Computed values

1. NaPF6 (space group Fm-3m), ε_biax = +3% in the (001) plane: r2SCAN theoretical density 2.302 g/cm³, mean NN distance 1.694 Å, shortest F–X distance (X in the first shell) 1.617 Å, maximum first-shell bond length around fluorine 1.620 Å; vs experiment: unstrained NaPF6 (Fm-3m): density = 2.369 g/cm³ (298 K)
2. CdHgS2 (space group P3m1): PBEsol theoretical density 6.220 g/cm³, mean NN distance 2.534 Å, unit-cell edge length a 4.150 Å, unit-cell edge length c 6.751 Å, avg. NN distance at the Hg site (4 neighbors) 2.546 Å
3. PtCu2 (space group Immm): PBEsol theoretical density 14.02 g/cm³, mean NN distance 2.590 Å, unit-cell edge length a 2.692 Å, b lattice parameter 3.602 Å, unit-cell edge length c 7.871 Å, avg. NN distance at the Pt site (12 neighbors) 2.625 Å
4. full-Heusler LiPd2Si: PBEsol theoretical density 8.117 g/cm³, mean NN distance 2.544 Å, unit-cell edge length a 5.876 Å, avg. NN distance at the Pd site (8 neighbors) 2.544 Å; vs experiment: a = 5.906 Å (Heusler L21, 300 K, powder XRD)
5. c-BP, ε_biax = -3% in the (001) plane: PBEsol theoretical density 3.149 g/cm³, mean NN distance 1.928 Å, shortest P–X distance (X in the first shell) 1.928 Å, maximum first-shell bond length around phosphorus 1.928 Å, out-of-plane strain normal to (001) 1.399 %; vs experiment: unstrained BP (cubic, F-43m): density = 2.97 g/cm³
6. ZrS (space group P4/nmm): PBEsol theoretical density 5.921 g/cm³, mean NN distance 2.592 Å, unit-cell edge length a 3.577 Å, unit-cell edge length c 5.405 Å, avg. NN distance at the S site (14 neighbors) 3.107 Å; vs experiment: a = 3.55, c = 6.31 Å (diffraction)
7. GaInAs2 (space group R-3m): r2SCAN theoretical density 6.633 g/cm³, mean NN distance 2.718 Å, unit-cell edge length a 3.894 Å, unit-cell edge length c 19.13 Å, avg. NN distance at the In site (6 neighbors) 2.838 Å
8. rock-salt SrSe (space group Fm-3m), -2.4% uniaxial strain along [110]: PBEsol theoretical density 4.706 g/cm³, mean NN distance 3.079 Å, shortest Sr–X distance (X in the first shell) 3.079 Å, maximum first-shell bond length around strontium 3.102 Å, mean lateral strain ε_lat 0.654 %; vs experiment: unstrained SrSe (Fm-3m): density = 4.54 g/cm³